First-principles data

B2 thorium monoantimonide was studied in PBEsol+SOC, where its average volume per atom equals 28 Å³/atom. In the lab, ThSb (Fm-3m) shows a volume of 31.52 Å³/atom (diffraction).
Within PW91, chalcopyrite magnesium silicon arsenide is found to have an average volume per atom of 24 Å³/atom.